Calculated properties

Crystal & Symmetry & Case & lab value & Theory & Remark & Result \\
\hline
tetragonal Ag$_{9}$InSnSb & P4mm & V$_\text{Ag}^{0}$ (next to 8 Ag and 4 Sb), 24-atom cell, from the pure elements & - & DFT (LDA) & doubtful: it includes the strain energy of another functional's geometry & ΔE$_{f}$ 0.9 eV \\
Ge2BiSb3Te8 & Pm & neutral Sb-on-Ge antisite (site 1 of 2), 28-atom cell, from the pure elements & - & rev-vdW-DF2 & - & ΔE$_{f}$ 0.3 eV \\
BiSbSe3 & C2/m & - & - & PBE+D3(BJ) & - & mean atomic volume 27 Å³/atom \\
hexagonal Mg$_{2}$Cu$_{3}$Si(10$\bar{1}$0) surface & P6$_{3}$/mmc & 8.6 Å film & - & DFT-PBEsol & - & density of states within about 0.2 eV of the Fermi energy 0.318 states/eV per atom \\
LaBO$_{3}$ & - & (010) thin film, about 8 Å thick & - & DFT-PBEsol & - & a-axis lattice constant 5.804 Å; b-axis lattice constant 8.220 Å; mean nearest-neighbor separation 1.568 Å; vertical distance between the top and bottom atoms 7.225 Å \\
monoclinic Ge$_{2}$Si$_{4}$C & Cm & Co$_\text{Si}$ (site 1 of 8), 1 in 16 & - & PET-OMat-S (machine-learned potential) & - & ΔE$_{sub}$ 1.0 eV \\
monoclinic Lu$_{2}$LaYB$_{16}$ & Pm & - & - & DFT-PBE & - & density of states within about 0.4 eV of the Fermi energy 0.114 states/eV per atom \\
alpha-V2O5 & Pmmn & - & volume = 12.80 Å³/atom (292 K, diffraction) & DFT-PBEsol & - & mean atomic volume 13 Å³/atom \\
rhombohedral Ba$_{2}$N & R$\bar{3}$m & - & - & r²SCAN+D3(BJ)+SOC & doubtful: it includes the strain energy of another functional's geometry & formation energy per atom -0.6 eV per atom \\
InBTeF4 & F-43m & - & - & DFT-PBE & - & mean atomic volume 16 Å³/atom \\
Ag3PS4 & Pmn21 & (100) surface, 3.8 Å film & - & LAK & - & ionisation energy 5.5 eV \\
wurtzite AlP(10$\bar{1}$0) surface & P6$_{3}$mc & 6.7 Å film & - & HSE06@PBE & - & electron affinity (EA) 3.6 eV \\
Si2GeC & P-4m2 & - & - & DFT-PBE & - & density of states within about 0.4 eV of the Fermi energy 0.176 states/eV per atom \\
monoclinic Y$_{2}$ScIn$_{3}$N$_{6}$ & Pm & - & - & DFT-PBE & - & avg. distance from Sc to its 5 NNs 2.253 Å; avg. distance from In to its 5 NNs 2.299 Å \\
δ-Ni$_{2}$Al$_{3}$ & - & - & - & DFT-PBE & - & density of states within about 0.2 eV of the Fermi energy 0.273 states/eV per atom \\
LiF(110) surface & - & 15.6 Å film & LiF (Fm-3m): ionisation energy = 12 eV (photoemission threshold, Eg + Ea) & DFT-PBE & - & ionisation energy 7.1 eV \\